Simulation summary

RS-DDH predicts that monoclinic Sr2MgO2I2 (C2/m, No. 12) has a calculated VBM–CBM gap of 5.26 eV.

HSE06 hybrid DFT gives monoclinic NiWSe4 (P2/c, No. 13) (-0.75% uniaxial strain along [100]) a calculated VBM–CBM gap of 0.00 eV.

DFT-LDA predicts that a 2D sheet of NbSnSe4 (+2% biaxial strain in its plane) has a calculated VBM–CBM gap of 0.00 eV.

DFT-LDA predicts that NbW3Se5Te3 (P3m1) has a calculated VBM–CBM gap of 0.00 eV.

DSH gives C6H3Cl3 (C2/c) (-1.6% biaxial strain in the (001) plane) a calculated VBM–CBM gap of 6.62 eV.

HSE06 hybrid DFT predicts that orthorhombic NaNbF3 (Imma, No. 74) (remark: doubtful: the cells may be in different spin or electronic states, so their differences needn't come from the stated change) has a calculated VBM–CBM gap of 0.00 eV.

mBJ gives MgVO3 (Cmcm) (+0.8% biaxial strain in the (100) plane) a calculated VBM–CBM gap of 3.34 eV.

r2SCAN meta-GGA gives RhNiCu3Al5 (P4mm) (-1% biaxial strain in the (100) plane) a calculated VBM–CBM gap of 0.00 eV.

Experiment gives unstrained Ta2O5 (phase not stated) a band gap of 4.2 eV (300 K). r2SCAN meta-GGA gives monoclinic tantalum pentoxide (C2/m, No. 12) (+2.4% uniaxial strain along [001], other dimensions held) (remark: doubtful: it relaxed to a cell whose proportions differ from the given one's by over 8%) a calculated VBM–CBM gap of 3.61 eV.

vdW-DF2 predicts that monoclinic La4IrSeS2 (P2/m, No. 10) has a calculated VBM–CBM gap of 0.00 eV.

HSEsol gives Sn2ZrS4Te2 (P-3m1) (at 2 GPa) a calculated VBM–CBM gap of 0.00 eV.

DFT-LDA predicts that C22H12N2O2S (P-1) (at 1 GPa) has a calculated VBM–CBM gap of 0.78 eV.

B1WC gives tetragonal ZnK2CdF6 (P4/mmm, No. 123) (at 3 GPa) a calculated VBM–CBM gap of 4.77 eV.

HSE06+D3(BJ) predicts that monoclinic C6H16ClIN2Zn (C2/c, No. 15) (at 1 GPa) has a calculated VBM–CBM gap of 6.02 eV.

HSE06 hybrid DFT gives orthorhombic Cd2HgZnSe4 (Imm2, No. 44) a calculated VBM–CBM gap of 1.08 eV.

GLLB-SC predicts that InAl5As3P3 (P3m1) (-2.25% uniaxial strain along [11-20]) has a calculated VBM–CBM gap of 1.05 eV.

HSE06 hybrid DFT gives Li3SeH (Pm-3m) (-0.5% biaxial strain in the (111) plane) a calculated VBM–CBM gap of 4.55 eV.

OFR2 predicts that tetragonal Pd6NiBi (P4/mmm, No. 123) has a calculated VBM–CBM gap of 0.00 eV.

Measurements on Zr3N4 (Pnma) find a band gap of 1.8 eV (optical absorption). GAM gives orthorhombic zirconium(IV) nitride a calculated VBM–CBM gap of 1.12 eV.

Measurements on C14H8S2 (P21/c) find an optical gap of 3.25 eV (powder, absorption edge in diffuse reflectance). r2SCAN+D3(BJ) predicts that monoclinic C14H8S2 (P21/c, No. 14) has a calculated VBM–CBM gap of 2.79 eV.

r2SCAN+rVV10 gives orthorhombic W3MoSe6Te2 (Pmm2, No. 25) (+4.5% shear strain between [010] and [001]) a calculated VBM–CBM gap of 0.91 eV.

HSE06 hybrid DFT gives monoclinic Sr2Ni6Sn (C2/m, No. 12) (+0.5% uniaxial strain along [100]) a calculated VBM–CBM gap of 0.00 eV.

HSE06 hybrid DFT gives rhombohedral Mg2HgZnS4 (R3m, No. 160) (R3m order with 40% unlike pairs) a calculated VBM–CBM gap of 2.15 eV.

GW (G0W0@HSE06) predicts that tetragonal Pb2Zn2SeTe3 (P-4m2, No. 115) has a calculated VBM–CBM gap of 0.69 eV.

DFT-LDA predicts that rhombohedral manganese(III) chloride (R-3, No. 148) has a calculated VBM–CBM gap of 0.00 eV.

rev-vdW-DF2 gives rhombohedral BaSrSbBr (R3m, No. 160) (on the lattice of BaSrSbI) a calculated VBM–CBM gap of 0.87 eV.

HISS+SOC predicts that trigonal Sn3Ge2Si7 (P3m1, No. 156) (+1% biaxial strain in the (11-20) plane) has a calculated VBM–CBM gap of 0.82 eV.

r2SCAN+D3(BJ) gives rhombohedral BaLi4Sb2 (R-3m, No. 166) (+6.75% shear strain between [0001] and [11-20]) a calculated VBM–CBM gap of 0.71 eV.

r2SCAN+rVV10 gives trigonal AlSe2 (P-3m1, No. 164) a calculated VBM–CBM gap of 0.00 eV.

As measured, SnO (P4/nmm) has a band gap of 0.7 eV. HLE17 gives romarchite (tin monoxide) a calculated VBM–CBM gap of 0.72 eV.

r2SCAN+SOC gives orthorhombic CoIn2 (Fddd, No. 70) (-1.5% uniaxial strain along [001]) a calculated VBM–CBM gap of 0.00 eV.

r2SCAN-L predicts that monoclinic Hf2VSe4Te2 (C2/m, No. 12) has a calculated VBM–CBM gap of 0.00 eV.